Calculated properties

Formula & Symmetry & Case & measured & Theory & Remark & Result \\
\hline
AuAgSn4 & P2/m & - & - & optB86b-vdW & doubtful: it includes the strain energy of another functional's geometry & formation energy -0.04 eV per atom \\
ordered Mg0.75Hg0.25S & Cmmm & - & - & GGA-PBEsol & - & unit-cell parameter a 7.431 Å; b-axis length 10.58 Å; unit-cell edge length c 3.731 Å; mass density 4.549 g/cm^3; nearest-neighbor distance averaged over all atoms 2.603 Å \\
NbAs & I4_1md & +2% equibiaxial strain in (110) & unstrained NbAs (I41md): band gap = 0 eV (metallic, no gap) & HISS & - & computed bandgap energy 0.00 eV \\
Zr3N & P6_322 & - & - & r²SCAN & without LO-TO splitting & top zone-centre optical mode 493 cm^-1 \\
LaHgAsO & P4/nmm & - & - & optB88-vdW+U & - & lowest optical phonon frequency at Γ (imaginary shown as negative) 28.94 cm^-1 \\
InSb3STe5 & Cm & - & - & r²SCAN+D3(BJ) & - & electron band mass 0.23 m_e \\
ordered KSe0.5S0.5 & P6_3mc & ε_biax = +4.5% in the (0001) plane, all other strains zero & - & revM06 & - & computed bandgap energy 3.83 eV \\
TiPt2Se4Te2 & P-3m1 & +2% uniaxial strain along [11-20], other dimensions held & - & r²SCAN+D3(BJ) & - & lowest optical phonon frequency at Γ (imaginary shown as negative) 24.45 cm^-1 \\
Mg3ZrCu4 & Im-3m & - & - & PET-OMat-S (machine-learned potential) & - & polycrystalline longitudinal sound velocity 4.569 km s⁻¹; polycrystalline transverse sound velocity 2.190 km s⁻¹; θ_D from elastic constants 288.9 K \\
BaSbO2Cl & Cmcm & - & volume = 20.63 Å³/atom (diffraction) & r²SCAN & - & V/N 21.1 Å^3/atom \\
Zr3RhGa5 & P-62m & - & - & r²SCAN & - & electron-phonon resistivity at 300 K 50.3 μΩ·cm \\
Ru2AlSi & Fm-3m & +0.5% strain applied along the [110] axis & - & GGA-PBEsol & - & density of states within about 0.2 eV of the Fermi energy 0.431 states/eV per atom; mean Fermi velocity ⟨v_F⟩ 6.098 10⁵ m/s; E_strained − E_unstrained 0.314 meV atom⁻¹; stress along the uniaxial loading direction (positive for tension) 1.591 GPa \\
MgVO3 & Cmcm & - & MgVO3 (Cmmm): volume = 13.88 Å³/atom (diffraction) & HSE & - & V/N 13.8 Å^3/atom \\
NaAgF6 & R-3m & external pressure of 1.5 GPa & - & GGA-PBEsol & - & lowest optical phonon frequency at Γ (imaginary shown as negative) -62.29 cm^-1; direction-averaged optical dielectric constant 3.839; directionally averaged long-wavelength refractive index 1.959 \\
rocksalt NaBr & - & strained +3.38% in shear between [110] and [001] & unstrained NaBr (rock-salt, Fm-3m): band gap = 7.5 eV (approximate) & r²SCAN+D3(BJ)-ATM & - & computed smallest direct gap 4.982 eV \\
Hf2Nb3Pt & R-3m & - & - & HSE & - & formation energy -0.40 eV per atom \\
PdF4 & I41md & - & - & BLYP & doubtful: it includes the strain energy of another functional's geometry & formation energy -1.15 eV per atom \\
RuRh3Al4 & Pmmm & - & - & SevenNet-l3i5 (machine-learned potential) & without LO-TO splitting & top zone-centre optical mode 324 cm^-1 \\
RhPt5 & Cmmm & - & - & TPSS & - & computed bandgap energy 0.00 eV \\
MgY2Cu & Cmmm & - & - & vdW-DF3-opt1 & - & density of states within about 0.4 eV of the Fermi energy 0.952 states/eV per atom \\
Ba2ScO3F & P4/nmm & -2.4% uniaxial strain along [001] & - & HSEsol & - & V/N 16.0 Å^3/atom \\
Sr4SeTeS2 & Cmmm & - & - & HSE & - & V/N 30.9 Å^3/atom \\
ordered Hg0.5Mg0.5Se & P3m1 & - & - & r²SCAN & - & lowest optical phonon frequency at Γ (imaginary shown as negative) 18.98 cm^-1 \\
ordered BaMg0.25Zn0.75Ge & I-42m & - & - & PET-OMat-S (machine-learned potential) & - & V/N 27.8 Å^3/atom \\
SnGe2 & P-3m1 & - & - & HSE & - & computed bandgap energy 0.00 eV \\
HfNiAl5 & P4/mmm & - & - & GGA-PBEsol & - & density of states within about 0.2 eV of the Fermi energy 0.356 states/eV per atom; VRH shear modulus G 65.39 GPa; E_VRH 165.2 GPa; elastic constant C11 227.4 GPa; elastic constant C12 38.88 GPa; elastic constant C13 76.22 GPa \\
Cd2Al2Se5 & P-3m1 & - & - & HSE06+D3 & - & lowest optical phonon frequency at Γ (imaginary shown as negative) 32.09 cm^-1 \\
SnTe2 & Fdd2 & - & - & r²SCAN & - & mass density 4.688 g/cm^3; nearest-neighbor distance averaged over all atoms 2.766 Å; unit-cell parameter a 14.36 Å; b-axis length 27.18 Å; unit-cell edge length c 8.142 Å; average nearest-neighbor distance at the 4-coordinate Sn site 2.771 Å \\
ordered Cd0.5Hg0.5S0.5Te0.5 & Pmm2 & - & - & GGA-PBEsol & - & lowest optical phonon frequency at Γ (imaginary shown as negative) 13.25 cm^-1 \\
CsAgTe & P-6m2 & - & - & r²SCAN & - & harmonic mean of the directional hole effective masses 0.272 m_e \\
zinc-blende SiGe & F-43m & - & Si0.5Ge0.5 (alloy, amorphous): optical gap = 1.45 eV (film, hydrogenated a-Si,Ge:H, about 50 at.% Ge, glow discharge, Tauc plot) & r²SCANh & - & computed bandgap energy 1.21 eV \\
Ti4CdAg & P4/mmm & - & - & GGA-PBEsol & - & formation energy -0.09 eV per atom \\